DFT results

| Crystal | Symmetry | System | Theory | Remark | Result | measured |
|---|---|---|---|---|---|---|
| tetragonal Ni₄Ru₅ | I4/mmm | - | SevenNet-l3i5 (machine-learned potential) | - | enthalpy of formation 0.12 eV atom⁻¹ | - |
| tetragonal GeSnSTe | P4/mmm | at p = 6 GPa | PBEsol | - | calculated bandgap energy 0.00 eV | - |
| Ti₃C₂Si MAX phase | - | (101̄0) in-plane biaxial strain of +1% | r²SCAN | - | cell volume per atom 12.2 Å^3/atom | unstrained Ti3C2Si (P63/mmc): volume 12.06 Å³/atom (diffraction) |
| C6H11I3N2O | P21/c | at 2 GPa | HSE06 | - | cell volume per atom 12.6 Å^3/atom | C6H11I3N2O (P21/c) at ambient pressure: volume 13.64 Å³/atom (150 K, diffraction) |
| Sr4CuAuBi2 | P4/mmm | - | optB88-vdW | - | enthalpy of formation -0.81 eV atom⁻¹ | - |
| orthorhombic CuAu₂ | Cmcm | - | r²SCAN | - | a 3.652 Å; crystallographic density D_x 16.15 g/cc; mean distance to the closest neighbouring atom 2.680 Å; d_min(Au–first shell) 2.671 Å | - |
| Ga5Sn3 | P4/mmm | - | PBEsol | - | cell volume per atom 21.0 Å^3/atom | - |
| tetragonal ordered In₄.₅Ga₀.₅Pb | P4/mmm | (010) in-plane biaxial strain of +1.5% | PET-OMat-S (machine-learned potential) | - | cell volume per atom 27.6 Å^3/atom | - |
| Cu2CrSe4 | Aem2 | - | PBEsol+DMFT | - | maximum PM-phase persistent d-shell moment 1.088 Bohr magnetons; largest instantaneous d-shell moment m_inst 2.212 Bohr magnetons; quasiparticle mass enhancement 1/Z 2.165 | - |
| monoclinic Pb₂Sn₄S₃Te₃ | P2/m | - | r²SCAN | - | cell volume per atom 30.1 Å^3/atom | - |
| monoclinic HfAg₂Se₃ | C2/m | at p = 1 GPa | HSE06 | - | calculated bandgap energy 1.51 eV | - |
| orthorhombic copper metasilicate | Pmma | (001) in-plane biaxial strain of -1.6% | r2SCAN+D3(BJ) | not the ground state | highest spin magnetic moment among all atomic sites 0.693 Bohr magnetons; energy difference ΔE with respect to the unstrained lattice 3.566 meV atom⁻¹; mean in-plane stress σ_∥ (positive = tensile) -3.080 GPa | - |